Within rVV10, As_Se (site 3 of 4) in MoWTi2Se8 (Imm2, No. 44) (1 of 16 replaced) is found to have an electronic density of states near the Fermi level (within about 0.4 eV) of 0.365 states/eV per atom.
NaCl-type PuAs was studied in PBEsol+SOC, where its electronic density of states near the Fermi level (within about 0.4 eV) equals 2.539 states/eV per atom, its maximum site-projected spin moment equals 4.495 μB and its maximum on-site orbital magnetic moment (absolute value) equals 2.921 μB. When PuAs (Fm-3m) is measured, the ordered moment is 0.75 μB (for Pu, at a low temperature, by neutron diffraction, on a single crystal).
Li substituting for Pd (site 3 of 5) in Pd12Au3Bi (P4/mmm) (1 in 24) was studied in SCAN+rVV10, where its electronic density of states near the Fermi level (within about 0.4 eV) equals 0.997 states/eV per atom.
Fe2YGeP (I4mm, No. 107) was studied in HSEsol, where its electronic density of states near the Fermi level (within about 0.4 eV) equals 0.324 states/eV per atom.